First-principles data

## 3C-AlN
PET-OMat-S (machine-learned potential) results
cell volume per atom: 10.7 Å³ per atom
experiment: AlN (P63mc): volume 10.43 Å³/atom (diffraction)

## (101) Zr2Fe surface (I4/mcm), 6.3 Å thick
WC results
remark: doubtful: it includes the strain energy of another functional's geometry
surface energy per unit area: 2.15 J m-2

## Cd4MgZnSe2Te4 (P3m1)
AM05 results
average electron effective mass: 0.08 m_0

## TiMoAl6 (C2/m)
r²SCAN+rVV10 results
average DOS within approximately ±0.4 eV of the Fermi level: 0.249 states/eV per atom

## Hf2Ga (I4/mcm)
DFT-PBE results
remark: doubtful: it includes the strain energy of another functional's geometry
enthalpy of formation: -0.38 eV/atom

## TaAsP (C2/m)
DFT-PBE results
cell volume per atom: 17.3 Å³ per atom

## (110) RuCuAl2 surface (P4/mmm), 8.6 Å thick
DFT-PBEsol results
surface energy per unit area: 1.85 J m-2

## (110) BeCoNiGe surface (F-43m), 7.7 Å thick
DFT-PBE results
average DOS within approximately ±0.2 eV of the Fermi level: 0.455 states/eV per atom
largest atomic spin magnetic moment: 0.000 μB

## Ti3Ta3Al2C4 (P3m1)
DFT-PBEsol results
average DOS within approximately ±0.4 eV of the Fermi level: 0.338 states/eV per atom

## Ga8Se5S3 (P3m1)
DFT-HSE06 results
calculated widest gap in the density of states around E_F: 1.970 eV
calculated highest occupied to lowest unoccupied eigenvalue gap: 1.970 eV

## rock-salt TaC (Fm-3m), (001) surface, 6.7 Å film
DFT-PBEsol results
nearest-neighbor distance averaged over all atoms: 2.152 angstrom
slab thickness between the outermost nuclei: 4.625 angstrom
minimum nearest-neighbour distance: 2.074 angstrom

## Sn2PbSi (R3m), (11-20) surface, 4.5 Å film
PBE+SOC results
remark: doubtful: it includes the strain energy of another functional's geometry
surface energy per unit area: 0.47 J m-2